orthorhombic CsAgCl<sub>2</sub> | DFT-r2SCAN | volume: 30 Å³/atom; vs measured: volume 29.84 Å³/atom (diffraction)
TiI2F2 (space group Immm, #71) | r2SCAN+D4 | calculated band gap: 0.8 eV
Fe<sub>4</sub>Co<sub>3</sub>Ge (space group R-3m) | DFT-PBE | largest atomic moment: 2.77 μB | magnetisation: 1.82 T | size of the spin polarisation at Fermi level: 0.0 % | lead of parallel spins over the best other order: 148 meV per magnetic atom
anti-Ruddlesden-Popper Ba<sub>4</sub>Sb<sub>2</sub>O (space group I4/mmm) | DFT-PBE | volume: 37 Å³/atom; vs measured: volume 33.55 Å³/atom (diffraction)
NaMgRu2P2 (space group P4mm) | DFT-r2SCAN | formation energy: -0.6 eV/atom
KCu2ClF5 (space group Cc) | DFT-r2SCAN | largest atomic moment: 0.93 μB | magnetisation: 0.00 T | lead of parallel spins over the best other order: -48 meV per magnetic atom
CsCr<sub>5</sub>S<sub>8</sub> (space group C2/m) | a test of r2SCAN's magnetic order (no splitting calculated) | mean altermagnetic splitting in HSE06: 0.000 eV
BOF (space group I4<sub>1</sub>) | r2SCAN0 | calculated band gap: 9.3 eV
NaNbCl<sub>6</sub> (space group P312) | DFT-HSE06 | calculated band gap: 3.4 eV
K<sub>2</sub>Os<sub>2</sub>O<sub>9</sub> (space group R-3) | DFT-r2SCAN | net magnetic moment: 0.0 μB/atom
Hf<sub>2</sub>ZnAl<sub>3</sub> (space group R-3m) | DFT-r2SCAN | density: 8.30 g/cm³ | energy above competing phases: -27 meV/atom | cohesive energy: 4.66 eV/atom | states at Fermi level: 0.33 per eV per atom
La<sub>2</sub>ZrN<sub>2</sub>S<sub>2</sub> (space group I4/mmm) | r2SCAN+rVV10 | formation energy: -2.2 eV/atom
Rb<sub>9</sub>Cr<sub>2</sub>P<sub>4</sub>H<sub>5</sub> (space group C2/m) | r2SCAN+rVV10 | largest atomic moment: 1.79 μB | magnetisation: 0.00 T
LiCoGaH<sub>5</sub> (space group P4/nmm) | DFT-r2SCAN | volume: 7 Å³/atom
Ni<sub>2</sub>Se<sub>3</sub>S (space group P2<sub>1</sub>) | r2SCAN+rVV10 | volume: 18 Å³/atom
Cs<sub>2</sub>NaTlF<sub>6</sub> (space group Fm-3m) | r2SCAN+rVV10 | shear modulus: 23 GPa | Young's modulus: 60 GPa
half-Heusler LiMgBi | DFT-PBE | density: 5.04 g/cm³ | energy above competing phases: 144 meV/atom | cohesive energy: 2.16 eV/atom | states at Fermi level: 0.00 per eV per atom
KAgBi<sub>2</sub>O<sub>4</sub> (space group C2/m) | DFT-HSE06 | calculated least direct gap: 3.31 eV
FeNiSi<sub>2</sub> (space group R3) | DFT-r2SCAN (remark: the magnetic order is undecided) | largest atomic moment: 0.55 μB | magnetisation: 0.00 T | size of the spin polarisation at Fermi level: 0.0 % | lead of parallel spins over the best other order: -1 meV per magnetic atom
MnInO<sub>3</sub> (space group Pnma) | r2SCAN+U | formation energy: -1.9 eV/atom
Cd3ZnTe2Se2 (space group Pc) | DFT-HSE06 | calculated least direct gap: 1.65 eV
Cs<sub>2</sub>KSbBr<sub>6</sub> (space group Fm-3m) | HSEsol | calculated band gap: 3.5 eV
TmIr2B2 (space group Fddd) | DFT-PBE | shear modulus: 52 GPa | Young's modulus: 144 GPa
GdBi<sub>2</sub>O<sub>4</sub>Cl (space group P4/mmm) | DFT-r2SCAN | volume: 17 Å³/atom; vs measured: volume 16.75 Å³/atom (diffraction)